{"formula": "ScBa2TaO6", "sg": "Amm2", "case": "on the lattice of ScPb2TaO6", "xc": "RS-DDH", "calculated minimum direct band gap [eV]": 3.545, "observed": "unstrained ScBa2TaO6 (Fm-3m): band gap = 4.66 eV (powder, diffuse reflectance)"}
{"formula": "ottemannite Sn2S3", "case": "under biaxial strain of -0.5% in the (001) plane", "xc": "DD-RSH-CAM+SOC", "calculated minimum direct band gap [eV]": 1.426}
{"formula": "sodium actinium lead selenide NaAcPb2Se4", "sg": "No. 139", "xc": "r²SCAN+SOC", "calculated minimum direct band gap [eV]": 0.409}
{"formula": "sodium indium gallium bromide NaIn2GaBr4", "sg": "No. 10", "xc": "hybrid DFT (HSE06)", "calculated minimum direct band gap [eV]": 1.882}
{"formula": "magnesium cadmium sulfide MgCd3S4", "sg": "No. 160", "case": "under biaxial strain of -3% in the (10-10) plane", "xc": "optB88-vdW", "calculated minimum direct band gap [eV]": 1.284}
{"formula": "CsSnF2Br", "sg": "No. 8", "case": "under uniaxial strain of +1.5% in the [010] direction, other dimensions fixed", "xc": "hybrid DFT (HSE06)", "calculated minimum direct band gap [eV]": 3.846}
{"formula": "Hf2PtS5Se", "sg": "No. 156", "case": "under uniaxial strain of +2% in the [1-100] direction, other dimensions fixed", "xc": "rVV10", "calculated minimum direct band gap [eV]": 1.245}
{"formula": "KRbNaInF6", "sg": "No. 216", "xc": "hybrid DFT (HSE06)", "calculated minimum direct band gap [eV]": 7.678}